DFT results

- hexagonal GeSb4Te7 (space group P-3m1), +2% biaxial strain in the (0001) plane: HSE06@PBE (remark: doubtful: the step to a band edge, which was taken from another method's bands, may not hold here) calculated VBM–CBM gap 0.18 eV [experiment: GeSb4Te7 (amorphous): optical gap = 0.5 eV (film, optical transmission)]
- InGaN2 (space group F-43m): HSE06@PBE calculated VBM–CBM gap 1.08 eV [experiment: In0.5Ga0.5N (alloy, wurtzite, P63mc): band gap = 1.75 eV (film, 295 K, optical absorption)]
- AlB$_2$N$_3$ (space group Cmc2$_1$, No. 36), (010) biaxial strain, ε = -0.8%: TPSS calculated VBM–CBM gap 4.21 eV
- InBSb$_2$ (space group P3m1, No. 156), at 4.5 GPa: DFT (PBEsol) calculated VBM–CBM gap 0.00 eV
- Zr$_2$HfSiO$_8$ (space group Amm2, No. 38), same cell size and shape as HfZr$_2$TiO$_8$: DFT (r2SCAN) calculated VBM–CBM gap 3.81 eV
- Al$_2$ScN$_3$ (space group P3m1, No. 156): hybrid DFT (HSE06) calculated VBM–CBM gap 4.20 eV
- monoclinic NbAlO$_4$, (001) biaxial strain, ε = -1.5%: HSEsol calculated VBM–CBM gap 5.08 eV
- Zr$_3$HfO$_8$ (space group P-4m2, No. 115), (001) biaxial strain, ε = -0.8%: DFT (PBE) calculated VBM–CBM gap 4.18 eV
- Ge$_2$TiSnO$_6$ (space group P4mm, No. 99): WC calculated VBM–CBM gap 1.06 eV
- Pb2TiSnO6 (space group I4mm), +0.5% biaxial strain in the (001) plane: DFT (PBE) calculated VBM–CBM gap 2.17 eV
- BaCaTa2O6 (space group I-42m, #121): DFT (r2SCAN) calculated VBM–CBM gap 0.00 eV
- AgTaO3 (space group R-3c), +0.75% uniaxial strain along [0001]: hybrid DFT (HSE06) calculated VBM–CBM gap 3.16 eV
- CdTaSb2 (space group P3m1): SCAN calculated VBM–CBM gap 0.00 eV
- Zn$_2$SeS (space group P-4m2, No. 115), (001) biaxial strain, ε = -1%: hybrid DFT (HSE06) calculated VBM–CBM gap 2.50 eV
- Mn2Ni2N (space group Cmmm), at 12 GPa: optB88-vdW calculated VBM–CBM gap 0.00 eV
- NbWSiGe (space group Pmm2, No. 25): DFT (PBEsol) calculated VBM–CBM gap 0.00 eV
- rock-salt KBr (space group Fm-3m), at 1 GPa: B3LYP calculated VBM–CBM gap 6.06 eV [experiment: KBr (rock salt, Fm-3m) at ambient pressure: band gap = 7.4 eV (mostly low-temperature values)]
- MgZnSn2O6 (space group R3), +1.5% biaxial strain in the (0001) plane, other dimensions held: DFT (PBE) calculated VBM–CBM gap 1.85 eV
- Sn$_2$SbAuS$_5$ (space group P3m1, No. 156): DFT (r2SCAN) calculated VBM–CBM gap 0.00 eV
- PtTiS$_4$ (space group P2/m, No. 10): DFT (PBEsol) calculated VBM–CBM gap 0.40 eV
- ZnCdMgO$_3$ (space group Cm, No. 8): DFT (PBEsol) calculated VBM–CBM gap 0.80 eV
- wurtzite GaN, same cell size and shape as AlN: DFT (PBE) calculated VBM–CBM gap 2.40 eV [experiment: unstrained GaN (P63mc): band gap = 3.4 eV (bulk)]
- 4H-SnS$_2$, (0001) biaxial strain, ε = -1.6%: hybrid DFT (HSE06) calculated VBM–CBM gap 2.03 eV [experiment: unstrained SnS2 (4-layer polytype, P63mc): band gap = 2.22 eV (optical absorption)]
- Nb2O5 (space group Cmmm): DFT (r2SCAN) calculated VBM–CBM gap 1.89 eV [experiment: Nb2O5 (phase not stated): band gap = 3.4 eV (n-type)]